Calculated properties

4H-zinc(II) sulfide (P63mc configuration 2 prior to optimization) was studied in WC, where its volume equals 19.2 Å³/atom. Experimentally, ZnS (P63mc) has a volume of 19.81 Å³/atom (4-layer polytype, diffraction). InAlO₃ (space group No. 160) was studied in GW (G0W0 from PBE), where its computed smallest direct gap equals 1.781 eV.